DFT results

Compound; Space group; Case; Functional; Remark; ΔH_f [eV/atom]; measured
NiAs-type CrSb; P63/mmc; started as P63/mmc; r2SCAN; doubtful: it includes the strain energy of another functional's geometry; -0.10; formation enthalpy -5.999 kJ/mol (powder, 298 K, high-temperature direct synthesis calorimetry)